Computed values

Formula; Symmetry; System; Method; Remark; Result; experiment
Be2PN3; Cmc21; -; G0W0+BSE; -; RI at 589 nm (incl. excitons) 2.067; -
Cu2SiSe3; Imm2; -; r²SCAN+SOC; -; electronic density of states near the Fermi level (within about 0.2 eV) 0.074 states/eV per atom; -
Sc2NbZn; P4/mmm; (100) in-plane biaxial strain of -3.6%; r2SCAN meta-GGA; -; average volume per atom 18.7 Å³/atom; -
Na3InP2; Ibam; -; DFT (PBEsol); -; calculated band-gap energy 0.81 eV; Na3InP2 (P21/c): band gap = 1.37 eV (powder, UV-Vis reflectance)
TiSi2C3; P3m1; -3% uniaxial strain along [0001]; r2SCAN meta-GGA; -; "strain energy Es 13.48 meV atom⁻¹; uniaxial stress (tension positive) -12.69 GPa"; -
ordered Sn0.125Ge0.875; R3; -; HSE06 hybrid DFT; -; electronic density of states near the Fermi level (within about 0.2 eV) 0.131 states/eV per atom; -
CdBe4SSe4; I-4m2; -; HSE06 hybrid DFT; -; lowest optical phonon frequency at Γ (imaginary shown as negative) 52.14 cm^-1; -
MgGeN2; I-42d; -; DFT (PBEsol); -; ΔEf -0.68 eV/atom; -
ZnS; P63mc; -; Stillinger-Weber (force field); -; average volume per atom 19.7 Å³/atom; ZnS (4-layer polytype, P63mc): volume = 19.81 Å³/atom (diffraction)
Cs2AuCl; Cmcm; -; r2SCAN meta-GGA; -; average volume per atom 42.1 Å³/atom; -
PbHgZn2S4; R3m; -; r2SCAN meta-GGA; -; CBM effective mass 0.76 m_0; -
Ba2Pb2As2O; I4/mmm; using the Ba2Ca2As2O cell parameters; HSE06 hybrid DFT; -; electronic density of states near the Fermi level (within about 0.2 eV) 0.066 states/eV per atom; -
Li2RaSiS4; I-42m; -; DFT (PBEsol); -; ΔEf -1.40 eV/atom; -
ordered Bi2Te1.5S1.5; Pmn21; -; rVV10; -; ΔEf -0.28 eV/atom; -
MoTiAl2; P4/mmm; -; HSE06 hybrid DFT; -; average volume per atom 15.3 Å³/atom; -
ZnInGaTe2S2; P1; -; rSCAN; -; calculated direct band gap 1.501 eV; -
BaTiP2O8; P-3m1; -; BEEF-vdW; without LO-TO splitting; maximum zone-center phonon frequency (no LO-TO splitting) 1140 cm^-1; -
Mg2Zr2Al; I4/mmm; -; DFT (PBEsol); -; K0 70 GPa; -
lithium chromium oxide (LiCrO2); Cmcm; -; HSE06 hybrid DFT; -; "highest Gamma-point phonon wavenumber of the calculated cell 697.0 cm^-1; largest atomic spin magnetic moment 2.577 μB"; LiCrO2 (R-3m): ordered moment = 2.68 μB (for Cr, give or take 0.13)
copper(II) oxide (CuO); P42/mmc; [100] axis strained by -2.4%, remaining dimensions unchanged; TM; -; "electronic density of states near the Fermi level (within about 0.2 eV) 0.564 states/eV per atom; mean carrier speed at the Fermi energy 2.954 10⁵ m/s; strain energy Es 5.551 meV atom⁻¹; uniaxial stress (tension positive) -5.614 GPa"; -
Nb3AlC; Pm-3m; -; PET-OMat-S (machine-learned potential); without LO-TO splitting; maximum zone-center phonon frequency (no LO-TO splitting) 650 cm^-1; -
InSn; P4/mmm; -; optB88-vdW; without LO-TO splitting; maximum zone-center phonon frequency (no LO-TO splitting) 85 cm^-1; -
VCrPt4; Pmmm; +3% [010] uniaxial strain; SevenNet-l3i5 (machine-learned potential); -; lowest optical phonon frequency at Γ (imaginary shown as negative) 45.10 cm^-1; -
Ba2TlSbO6; I4/m; under 12 GPa pressure; HSE06 hybrid DFT; -; "a-axis lattice constant 5.755 Å; lattice constant c 8.286 Å; mass density 8.432 g/cm^3; mean nearest-neighbour distance 2.123 Å; minimum first-shell distance around O 1.950 Å; longest O bond length in the first coordination shell 2.162 Å"; -
Sc2ZrN; Immm; -; PET-OMAD-S (machine-learned potential); -; ΔEf -1.04 eV/atom; -
fcc yttrium; Fm-3m; -; r2SCAN meta-GGA; -; electronic density of states near the Fermi level (within about 0.4 eV) 1.501 states/eV per atom; -
CsAgSe; P4/nmm; -; PET-MAD-S 1.6 (machine-learned potential); -; lowest optical phonon frequency at Γ (imaginary shown as negative) 38.47 cm^-1; -
MgAu3In2; P-3m1; -; MACE-MPA-0 (machine-learned potential); -; K0 63 GPa; -
β-gallia; -; (001) in-plane biaxial strain of +1%; r2SCAN meta-GGA; -; "longest O bond length in the first coordination shell 2.090 Å; εzz (z normal to the (001) plane) -0.601 %"; -
K2SnSTe2; P3m1; -; HSE06 hybrid DFT; -; "electronic density of states near the Fermi level (within about 0.2 eV) 0.719 states/eV per atom; elastic constant C11 16.91 GPa; elastic constant C12 31.08 GPa; elastic constant C13 17.25 GPa; elastic constant C33 54.70 GPa; elastic constant C44 15.51 GPa"; -
SrMgNI; P-3m1; -; MS2; doubtful: it includes the strain energy of another functional's geometry; ΔEf -0.87 eV/atom; -
NiCu2Si; I-4m2; -; DFT (PBEsol); without LO-TO splitting; maximum zone-center phonon frequency (no LO-TO splitting) 294 cm^-1; -